* cerium copper silicide CeCuSi in P63/mmc: HSE06 hybrid DFT V/N 21.0 Å^3/atom [expt.: volume 20.44 Å³/atom (diffraction)]
* Sr-Ni-Cu compound SrNiCu2 in R3m: DFT (PBEsol) V/N 18.5 Å^3/atom
* Sr-Pb compound SrPb2 in P-3m1: DFT (PBEsol) V/N 33.8 Å^3/atom
* Ni-Pd-Cd compound Ni3Pd3Cd2 in P-6m2, (1,1) superlattice: r2SCAN meta-GGA V/N 14.6 Å^3/atom
* Ti-Fe-Al compound TiFe2Al in P4/mmm: r2SCAN meta-GGA V/N 12.2 Å^3/atom
* copper indium bromide CuInBr4 in I-4: r2SCAN meta-GGA V/N 31.7 Å^3/atom
* Ba8PbGeP2 in P4/mmm, (1,1) superlattice: HSEsol V/N 40.4 Å^3/atom
* LaGaTeSe in Pm, (2,2) superlattice: MACE-MPA-0 (machine-learned potential) V/N 27.7 Å^3/atom
* ruthenium tungsten oxide RuWO4 in Cmmm, (1,1) superlattice: r2SCAN meta-GGA V/N 10.9 Å^3/atom
* ordered Mg0.75Zn0.25Se in P-43m: vdW-DF2 V/N 27.3 Å^3/atom
* B4 MgS: DFT (PBEsol) V/N 22.5 Å^3/atom [expt.: MgS (Fm-3m): volume 17.61 Å³/atom (diffraction)]
* cobalt aluminum germanide Co6Al5Ge in Cmmm: DFT (PBEsol) V/N 11.4 Å^3/atom
* ZrSnS2Te2 in Cc: DFT (PBEsol) V/N 27.8 Å^3/atom
* titanium carbide Ti2C in P-3m1: PBEsol+D3(BJ)-ATM V/N 12.5 Å^3/atom
* Al2Te3 in I41md: DFT (PBEsol) V/N 34.6 Å^3/atom
* Ti2Sb in P63/mmc: DFT (PBEsol) V/N 17.6 Å^3/atom
* CsRbCd2Sb2 in P4mm: r²SCAN+rVV10 V/N 35.1 Å^3/atom
* ordered TiSe0.5S0.5 in P-6m2, (1,1) superlattice: DFT (PBEsol) V/N 15.4 Å^3/atom
* CuAl2-type Ta2Ni in I4/mcm: EAM (force field) V/N 15.4 Å^3/atom [expt.: volume 15.55 Å³/atom (diffraction)]
* strontium cadmium bismuth hydride SrCdBiH in P4/nmm: DFT (PBEsol) V/N 23.0 Å^3/atom
* Hf-Ta-Mn compound HfTaMn2 in P4/mmm: r2SCAN meta-GGA V/N 14.8 Å^3/atom
* chalcopyrite CuInSe2: N12 V/N 24.3 Å^3/atom [expt.: volume 24.26 Å³/atom (diffraction)]
* Mo4Co2CuNi in Pmm2, 1 + 1 superlattice: PET-OMat-S (machine-learned potential) V/N 13.2 Å^3/atom
* LaRu2AsSi in I4mm: r²SCAN+rVV10 V/N 18.0 Å^3/atom
* Ca-Cd-Sn-Pb compound Ca4CdSnPb in R3m, (1,1) superlattice: WC V/N 30.8 Å^3/atom
* Cs2MnCdBr6 in P-6m2, 2 + 2 superlattice: LDA+U (remark: not the ground state) V/N 30.5 Å^3/atom
* tetragonal PbTiO3 in P4mm: HSE06 hybrid DFT V/N 13.5 Å^3/atom [expt.: volume 12.67 Å³/atom (158 K, diffraction)]
* ordered TiNiSi0.5Ge0.5 in Pmc21, (4,4) superlattice: HSE06 hybrid DFT V/N 13.2 Å^3/atom
* ZnIn2GeP4 in I-42m: PET-MAD-S 1.6 (machine-learned potential) V/N 22.8 Å^3/atom
* Hf-Ti-Ir compound HfTiIr in Imma: GAM V/N 17.3 Å^3/atom
* LaCuAuGaGe in Imm2, (3,3) superlattice: DFT (PBEsol) V/N 19.1 Å^3/atom
* ordered MgS0.25Se0.75 in I-42m: DFT (PBEsol) V/N 25.2 Å^3/atom